Calculated properties

With r2SCAN meta-GGA, we obtain for PtPdNd2O5 in Pna2_1, #33 (remark: 4f moments left out) a total magnetic moment per atom of 0.0 μB per atom. With anisotropic Eliashberg theory in r2SCAN, we obtain for Cu4Se5S in Pmmn, #59 a Tc (anisotropic Eliashberg, r2SCAN) of 3.2 K. Calculations on VCuLi2S4 in Pma2, #28 with r2SCAN meta-GGA yield an aa component of the lattice thermal conductivity tensor at room temperature (BTE with r2SCAN force constants) of 2.75 W/m-K, a phonon thermal conductivity along b at room temperature from r²SCAN Boltzmann transport calculations of 2.35 W/m-K, a c-axis lattice thermal conductivity at room temperature from the Boltzmann transport equation with r2SCAN of 1.76 W/m-K, a MFP below which phonons contribute 50% of κ_lat at room temperature (r²SCAN, BTE) of 41.7 nm, an isotropic average of the lattice thermal conductivity tensor at room temperature without isotopic disorder (phonon Boltzmann equation, r2SCAN meta-GGA) of 2.30 W/m-K and a fractional four-phonon contribution to the inverse lifetime of heat-carrying phonons at room temperature from Boltzmann transport theory at the r2SCAN level of 25.3 %. Calculations on α-MgH2 in P4_2/mnm, #136 with HSE06 hybrid DFT yield a mean atomic volume of 10 A^3/atom. In the lab, it shows a volume of 10.27 Å³/atom (diffraction). With G0W0@HSE06 with spin-orbit coupling, we obtain for AlCa2LiSi2 in Ibam, #72 (start: HSE06) an energy margin of the class assignment at the G0W0 level of 0.93 eV and an E_inv (G0W0, negative for inverted bands) of 0.93 eV. With r2SCAN+rVV10, we obtain for Ge3W4Te8I6 in P312 a formation energy per atom of -0.2 eV atom⁻¹. With HSE06 hybrid DFT, we obtain for Pd3Tl2Se4 in P2_1/c, #14 a formation energy per atom of -0.4 eV atom⁻¹. Calculations on BiMn2Sr2SbH2 in P4mm, #99 with HSE06 hybrid DFT yield a maximum atomic magnetic moment μ_max of 4.41 Bohr magnetons and a magnetisation μ0M of 0.00 T. With HSE06 hybrid DFT, we obtain for Ir2SrBa2O9 in Cm, #8 (remark: the magnetic order is undecided) a maximum atomic magnetic moment μ_max of 1.06 Bohr magnetons, a magnetisation μ0M of 0.00 T and an energy of the lowest non-ferromagnetic order relative to the ferromagnetic state of -27 meV per magnetic atom. With strained cells' levels (r2SCAN, without spin-orbit coupling), we obtain for GaBeCuSe3 in Cm, #8 a deformation potential Ξ of the conduction band of 6.1 eV. Calculations on Pt2PdCuO7 in Cmmm, #65 with r2SCAN+U yield a calculated smallest valence-to-conduction band separation at the same k-point of 0.32 eV. With r2SCAN meta-GGA, we obtain for Fe2MnV in Fm-3m, #225 a maximum atomic magnetic moment μ_max of 2.92 Bohr magnetons, a magnetisation μ0M of 1.28 T and a magnitude of the spin polarisation P at the Fermi energy of 46 %. With HSE06 hybrid DFT, we obtain for P4Se3 in Pnma, #62 a calculated electronic band gap of 2.8 eV. Calculations on Nd7Mo7O30 in R-3 (temperature: 300) with r2SCAN+U yield a four-phonon scattering fraction for heat-carrying modes at room temperature from the Boltzmann transport equation with r2SCAN+U of 10.2 % and a mean free path at which the normalized cumulative κph reaches 0.5 at room temperature in r²SCAN+U BTE calculations of 21.2 nm. Calculations on NbHf5Ba5KO18 in Pmmm, #47 with r2SCAN meta-GGA yield a G-modulus of 106 GPa and a tensile modulus of 264 GPa. With r2SCAN meta-GGA, we obtain for Ta2O3F3 in R-3m a transport spin polarisation Pt (negative for minority spin) of 0.00 %, a lowest plasma frequency ωp along any direction of 2.94 eV, a largest plasma energy ħω_p along any direction of 3.76 eV, an electron mean free path–resistivity product λρ_0 of 19.8 10⁻¹⁶ Ω m², a resistivity–mean free path product along the most favorable axis of 17.9 10⁻¹⁶ Ω m² and a ρλ along the worst axis of 25.3 10⁻¹⁶ Ω m².